At the DFT (LDA) level, rhombohedral CrB3 (R-3m) (at the lattice parameters of MoB3) (remark: doubtful: the average over energy may be far from the value at the Fermi level itself, and can even change the other way) shows an electronic density of states near the Fermi level (within about 0.2 eV) of 0.392 states/eV per atom.
According to DFT-r2SCAN, α-Sr2VO4 (I4/mmm) (-1% biaxial strain in the (100) plane) has an atomic volume of 13 A^3/atom. Experiment gives unstrained Sr2VO4 (I4/mmm) a volume of 13.22 Å³/atom (diffraction).
According to DFT-r2SCAN, tetragonal RuAl2B2 (P4/mbm) has an atomic volume of 10 A^3/atom.
At the DFT-HSE06 level, trigonal ZrMoGaC (P3m1) shows a ΔEf of -0.5 eV per atom.
At the DFT-r2SCAN level, tetragonal Sr2IrO4 (I4/mmm) shows an atomic volume of 14 A^3/atom. Experimentally, Sr2IrO4 (I41/acd) has a volume of 13.89 Å³/atom (diffraction).
At the DFT-r2SCAN level, tetragonal MgCd4S4Te (I-4m2) (remark: doubtful) shows a hole eff. mass (directional harmonic avg.) of 0.581 m_e.
According to MACE-MPA-0 (machine-learned potential), trigonal Tl2Te (P-3m1) (under biaxial strain of +4.5% in the (0001) plane) has a ΔE vs. the undeformed cell of 8.599 meV/atom and a mean in-plane normal stress in the tension-positive convention of 0.822 GPa.
At the v2-sregTM level, Mo2GaC (P-6m2) shows a computed energy band gap of 0.0 eV. Experiment gives Mo2GaC (P63/mmc) a band gap of 0 eV (a metal, no gap).
At the MACE-MPA-0 (machine-learned potential) level, TaWRuNi5 (Amm2) shows a VRH shear modulus G of 84.51 GPa, an E_VRH of 225.0 GPa, a Voigt-Reuss-Hill Poisson ratio ν_VRH of 0.331, a longitudinal sound velocity vl (polycrystalline) of 5.168 km/s, a transverse elastic wave velocity in the polycrystal of 2.597 km/s and a θD from elastic constants of 372.8 K.
At the DFT-PBEsol level, tetragonal AlRuNi2C (P4/mmm) shows an atomic volume of 11 A^3/atom.
According to DFT-PBEsol, tetragonal Sc3IrRhGa (I4/mmm) has an atomic volume of 17 A^3/atom.
At the OFR2 level, cubic ZrCo5 (F-43m) (-3.6% axial strain in the [111] direction) shows an electronic density of states near the Fermi level (within about 0.2 eV) of 1.119 states/eV per atom, a spin polarization near EF of -71.46 % and a highest spin magnetic moment among all atomic sites of 1.692 μB.
At the DFT-HSE06 level, monoclinic Na2LaYTe4 (P2/m) shows a Te-site bond length averaged over the 6 nearest neighbours of 3.216 angstrom.
At the rev-vdW-DF2 level, hexagonal WTa3Se8 (P-6m2) shows an atomic volume of 22 A^3/atom.
At the DFT-r2SCAN level, monoclinic Ba2PbZr3O9 (C2) shows an atomic volume of 15 A^3/atom.
According to DFT-r2SCAN, Ga7AlP4As4 (R3m) has a ΔEf of -0.5 eV per atom.
According to DFT-r2SCAN, rhombohedral HfAuF6 (R-3) (remark: doubtful: a missing or small moment may come from starting with too little spin, or none) has an electronic density of states near the Fermi level (within about 0.2 eV) of 0.995 states/eV per atom.
At the OFR2 level, monoclinic Ag2HgSnSTe3 (Cm) (under biaxial strain of +0.8% in the (010) plane) shows an atomic volume of 31 A^3/atom.
According to HSE06+D3, triclinic C8H8ClNO6 (P-1) has a lattice constant a of 4.985 angstrom, a unit-cell parameter b of 8.401 angstrom, a c-axis length of 12.35 angstrom, a ρ_calc of 1.714 g/cm^3, a nearest-neighbor distance averaged over all atoms of 1.166 angstrom and a d_min(H–first shell) of 0.987 angstrom.
According to DFT-r2SCAN, monoclinic Cu2CdSnS3Se (Cc) has a lattice constant a of 11.16 angstrom, a unit-cell parameter b of 7.976 angstrom, a c-axis length of 7.969 angstrom, a ρ_calc of 4.996 g/cm^3, a nearest-neighbor distance averaged over all atoms of 2.347 angstrom and a lattice angle β of the conventional cell of 90.37 degrees.
At the DFT-r2SCAN level, tetragonal Nb5Si3 (I4/mcm) shows an atomic volume of 16 A^3/atom. When it is measured, the volume is 16.03 Å³/atom (diffraction).
According to DFT (LDA), orthorhombic CH4N2S (P21212) (pressurized to 0.5 GPa) has an average electron effective mass of 1.16 m_e.
At the PET-OMat-S (machine-learned potential) level, orthorhombic LaRuSi2 (Cmcm) shows a lowest zone-centre optic mode frequency (negative when imaginary) of -150.0 cm-1.
According to DFT-HSE06, cubic IrSi2 (Fm-3m) has an electronic density of states near the Fermi level (within about 0.2 eV) of 0.281 states/eV per atom and a Fermi velocity averaged over the Fermi surface of 10.27 10⁵ m/s.